First-principles data

PBE+U gives tetragonal EuNi<sub>4</sub>P<sub>2</sub> (No. 136) a volume of 13.5 Å^3/atom.
PBE+D3(BJ) gives monoclinic As<sub>3</sub>Sb (No. 6) a volume of 23.3 Å^3/atom.
PET-OMat-S (machine-learned potential) gives cubic ordered RbMg<sub>0.5</sub>Zn<sub>0.5</sub>H<sub>3</sub> (No. 225) a volume of 13.2 Å^3/atom.
CHGNet 0.3.0 (machine-learned potential) predicts that cubic YO (yttrium(II) oxide) (No. 216) (-2% (110) biaxial strain) has a volume of 17.9 Å^3/atom.
BLYP gives corundum-type diindium trisulfide (+2.4% (0001) biaxial strain) a volume of 25.5 Å^3/atom. Experimentally, unstrained In2S3 (R-3c) has a volume of 21.83 Å³/atom (diffraction).
PET-OMAD-S (machine-learned potential) predicts that tetragonal YGaAl<sub>2</sub>N<sub>4</sub> (No. 111) ([001] axis strained uniaxially by -0.5%) has a volume of 12.4 Å^3/atom.
DFT (r2SCAN) gives Au (gold) a volume of 17.6 Å^3/atom. Measurements on it find a volume of 16.96 Å³/atom (diffraction).
PBE+U gives orthorhombic Fe<sub>2</sub>MnO<sub>5</sub> (No. 63) a volume of 11.5 Å^3/atom.
r2SCAN+D3(BJ) gives tetragonal MgSnO<sub>2</sub> (No. 99) (pressure: 6 GPa) a volume of 14.8 Å^3/atom.
PET-OMAD-S (machine-learned potential) gives ScSbTe3 (Immm) (at 4 GPa) a volume of 27.1 Å^3/atom.
DFT (PBEsol) predicts that chalcopyrite magnesium silicon arsenide has a volume of 23.4 Å^3/atom.
DFT (PBEsol) predicts that orthorhombic YScInN<sub>3</sub> (No. 44) (-2.4% (001) biaxial strain) has a volume of 12.2 Å^3/atom.